calcium nickel phosphide CaNi₂P₂ (space group I4/mmm) by DFT-PBEsol → lattice constant a 3.862 Å, lattice constant c 9.259 Å, density 5.275 g/cm³, mean distance to the nearest neighbour 2.398 Å, shortest distance from Ca to its first shell of neighbours 2.962 Å, longest distance from Ca to its first shell of neighbours 3.015 Å; vs lab value: a = 3.916, c = 9.363 Å